Simulation summary

We ran MS0 on DyCoSi (space group P4/nmm) and found that its total magnetic moment per atom is 1.70 Bohr magnetons per atom.
We ran PET-OMat-S (machine-learned potential) on HfGe4SiN8 (space group R3m) and found that its bulk modulus B is 203 GPa.
We ran r2SCAN meta-GGA on Ag2Al2Se3Te (space group C2) and found that its calculated direct gap Eg,dir is 1.694 eV.
When Ag3Sn (space group Pmm2) is calculated with GGA-PBEsol (remark: doubtful), the Fermi velocity averaged over the Fermi surface is 9.499 10⁵ m/s.
When Ba2SrAs2 (space group P-3m1) (biaxial ε∥ = +0.75%, (0001) plane) is calculated with HSE06 hybrid DFT, the lattice strain perpendicular to the (0001) planes is -0.804 %.
We ran SevenNet-0 (machine-learned potential) on Ga2Te3 (gallium(III) telluride) (space group P21/m) (remark: without LO-TO splitting) and found that its highest-frequency Γ mode without LO–TO splitting is 221 cm-1.
We ran PET-MAD-S 1.6 (machine-learned potential) on LiInP (space group P-3m1) and found that its average volume per atom is 21.0 Å³ per atom.
When ScAgSeTe (space group R-3m) is calculated with r2SCAN meta-GGA, the volumetric mass density is 6.003 g/cm3, the average nearest-neighbor distance ⟨dNN⟩ is 2.763 angstrom, the unit cell dimension a is 4.432 angstrom, the c lattice constant is 35.06 angstrom and the avg. NN distance at the Sc site (7 neighbors) is 2.920 angstrom.
We ran HSE12 on InScAl3N5 (space group R3m) (-1.2% [0001] uniaxial strain) and found that its calculated band gap is 3.26 eV.
We ran HSE06 hybrid DFT on GaAlBP3 (space group Imm2) (on the lattice of GaAlBAs3) and found that its calculated direct gap Eg,dir is 1.853 eV.
We ran rVV10 on RuNO2F6 (space group Cmmm) and found that its average volume per atom is 13.0 Å³ per atom.
We ran MVS on 4Hb-tantalum disulfide (biaxial ε∥ = +1%, (0001) plane) and found that its average DOS within approximately ±0.4 eV of the Fermi level is 0.520 states/eV per atom.
When CuBS2 (space group I-42d) (+0.75% biaxial strain in the (100) plane) is calculated with HSE06 hybrid DFT, the calculated direct gap Eg,dir is 2.843 eV. Experiment gives unstrained CuBS2 (I-42d) a band gap of 3.61 eV (powder, UV-Vis diffuse reflectance).
We ran GGA-PBEsol on Ti4Nb3 (space group R-3m) and found that its bulk modulus B is 136 GPa.
When La3Zn2Ga (space group P4/mmm) (biaxially strained by +1.5% in the (100) plane, cell otherwise fixed) is calculated with GGA-PBEsol, the calculated band gap is 0.00 eV.
When TaWMo2N4 (space group P-3m1) (under 6 GPa) is calculated with r2SCAN meta-GGA, the unit cell dimension a is 2.838 angstrom, the c lattice constant is 11.51 angstrom, the volumetric mass density is 12.68 g/cm3, the average nearest-neighbor distance ⟨dNN⟩ is 2.162 angstrom, the shortest Ta–neighbor distance in the first coordination shell is 2.234 angstrom and the longest Ta–X distance (X = first-shell neighbor) is 2.234 angstrom.